First-principles data

* MgNa2I4 (I4/mmm, tetragonal): BLYP enthalpy of formation -1.16 eV per atom
* WV4Ti (F-43m, cubic), under biaxial strain of +2% in the (001) plane, other dimensions fixed: SevenNet-l3i5 (machine-learned potential) (remark: without LO-TO splitting) ω_max(Γ) 242 cm^-1
* Zn6TeS4Se (Cm, monoclinic): AM05 (remark: doubtful: it includes the strain energy of another functional's geometry) enthalpy of formation -0.67 eV per atom
* BiTaNa2O6 (R3, rhombohedral): LDA directionally averaged hole effective mass (harmonic mean) 3.650 m_0
* γ-CuTi (P4/nmm, tetragonal), (100) biaxial strain, ε = -2.4%: PET-OMAD-S (machine-learned potential) (remark: without LO-TO splitting) ω_max(Γ) 311 cm^-1
* o-P2O5: evGW0@r2SCAN calculated lowest direct band-gap energy E_dir 9.615 eV
* Mo3As (Pm-3n, cubic): PET-OMat-S (machine-learned potential) minimum optical phonon frequency ω_min at the Γ point (imaginary modes negative) 93.06 cm^-1
* CuPt-type In0.5Al0.5P, +2% axial strain in the [0001] direction: r²SCAN average transverse strain -0.415 %
* SrAg2SiS4 (I222): MVS calculated VBM–CBM gap 1.64 eV [expt.: SrAg2SiS4 (tetragonal Ag2BaGeS4 type, I-42m): band gap = 2.08 eV (powder, diffuse reflectance)]
* PbOs2Ti (Fm-3m, cubic): LDA density of states N(E) averaged over approximately E_F ± 0.2 eV 0.184 states/eV per atom, Fermi velocity averaged over the Fermi surface 2.349 10⁵ m/s
* scheelite NbLuO4: r²SCAN enthalpy of formation -3.43 eV per atom
* Mn3V2 (I4/mmm, tetragonal), with the lattice vectors of V2Ru3: PBEsol+SOC (remark: doubtful) calculated VBM–CBM gap 0.00 eV
* Hg5PbSe2Te4 (Cm, monoclinic), under 2 GPa: r2SCAN+rVV10 calculated VBM–CBM gap 0.19 eV
* InSiS3 (P-31m, trigonal): r2SCAN+D3(BJ) minimum optical phonon frequency ω_min at the Γ point (imaginary modes negative) 58.50 cm^-1
* Nb2HfSnS8 (P2/m, monoclinic): r2SCAN+D3(BJ) enthalpy of formation -1.18 eV per atom
* TaMo2C (P63/mmc): r²SCAN density of states N(E) averaged over approximately E_F ± 0.2 eV 0.698 states/eV per atom